DFT results

[AM05] Ta2SnMgO8 (Amm2), under biaxial strain of +1% in the (010) plane: calculated smallest direct gap = 2.498 eV
[LDA] rhombohedral LaAlO3 (R-3c), +1% biaxial strain in the (11-20) plane: calculated smallest direct gap = 3.568 eV; vs measured: unstrained LaAlO3 (R-3c): band gap 5.6 eV (single crystal, optical measurement)
[HSE06@PBE] cubic potassium chlorostannate (Fm-3m): calculated smallest direct gap = 3.780 eV
[SCAN] tetragonal PbTiO3 (P4mm), -1.5% biaxial strain in the (001) plane (remark: doubtful: the cell isn't fully relaxed): calculated smallest direct gap = 2.997 eV
[PBEsol] K2HN (R3m): calculated smallest direct gap = 0.956 eV
[PBE] HfZr3S8 (P-42m), at 6 GPa: calculated smallest direct gap = 0.928 eV
[PBEsol] tetragonal caesium lead triiodide, under biaxial strain of -1.5% in the (001) plane: calculated smallest direct gap = 1.210 eV
[r²SCAN] CdZnS2 (P-4m2), on the lattice of CdZnSe2: calculated smallest direct gap = 1.485 eV
[GLLB-SC] ordered CdS0.5Se0.5 (P3m1): calculated smallest direct gap = 1.702 eV
[PBE] SrAl2ZrO6 (P4/mmm): calculated smallest direct gap = 2.306 eV
[HSE06@PBE] ZnK6Te4 (P6_3mc), +2% biaxial strain parallel to (0001), zero out-of-plane strain: calculated smallest direct gap = 2.185 eV
[GW (G0W0 from PBE)] wurtzite InP (P63mc): calculated smallest direct gap = 0.963 eV; vs measured: InP (P63mc): band gap 1.42 eV (nanostructure, 300 K, photoluminescence)
[HSE06@PBE] wurtzite ZnSe (P63mc): calculated smallest direct gap = 2.404 eV; vs measured: band gap 2.8 eV (wurtzite, 300 K, direct)
[GW (G0W0 from PBE)] antifluorite dirubidium selenide (Fm-3m): calculated smallest direct gap = 3.527 eV
[HSE06] TlAgS (Pnma): calculated smallest direct gap = 1.092 eV
[HSE06] aluminum orthotantalate (I-4m2): calculated smallest direct gap = 3.949 eV
[HSE06] La2BeSb2Te (P-6m2): calculated smallest direct gap = 1.588 eV
[GW (G0W0 from PBE)] antifluorite dimagnesium plumbide, under an applied pressure of 2 GPa: calculated smallest direct gap = 1.002 eV
[PBEsol] rutile tin(IV) oxide, -2% [100] uniaxial strain: calculated smallest direct gap = 0.946 eV; vs measured: unstrained SnO2 (rutile, P42/mnm): band gap 3.6 eV (direct, low temperature)
[r²SCAN] Al3In2Sc2N7 (R3m): calculated smallest direct gap = 1.956 eV
[HSE06@PBE] rock-salt RbH (Fm-3m), +1.5% biaxial strain in the (001) plane, other dimensions held: calculated smallest direct gap = 3.831 eV; vs measured: unstrained RbH (Fm-3m): optical gap 4.91 eV (at an unstated temperature, by optical transmission)
[GLLB-SC] Ge3Si3N8 (R3): calculated smallest direct gap = 4.576 eV
[HSE06@PBE] InGaO3 (Cm), +3% uniaxial strain along [010]: calculated smallest direct gap = 2.837 eV; vs measured: unstrained InGaO3 (β-Ga2O3 type, C2/m): band gap 3.3 eV (approximate)
[LDA] Be2YN2Cl (P-6m2): calculated smallest direct gap = 1.512 eV
[RPBE] lead(II) zirconate (Pm-3m), under an applied pressure of 6 GPa: calculated smallest direct gap = 2.437 eV
[B3LYP] ZrK4CO6 (Imm2): calculated smallest direct gap = 5.268 eV
[HSE06] orthorhombic ytterbium(II) hydride (remark: 4f levels left out): calculated smallest direct gap = 5.037 eV
[HSE06] ordered SnZr0.5Ti0.5O3 (Pmm2): calculated smallest direct gap = 2.683 eV
[HSE06@PBE] InAgI2 (I4/mcm), +2% biaxial strain parallel to (110), zero out-of-plane strain: calculated smallest direct gap = 1.481 eV
[HSE06@PBE] BiK3Cl6 (Fm-3m): calculated smallest direct gap = 4.960 eV
[PBEsol] alpha-tungstia (P4/nmm): calculated smallest direct gap = 0.542 eV; vs measured: WO3 (P21/c): smallest direct gap 3.5 eV (direct optical gap, photoelectrochemical)
[PBEsol] AlInO3 (R3c), under biaxial strain of +0.5% in the (11-20) plane: calculated smallest direct gap = 2.367 eV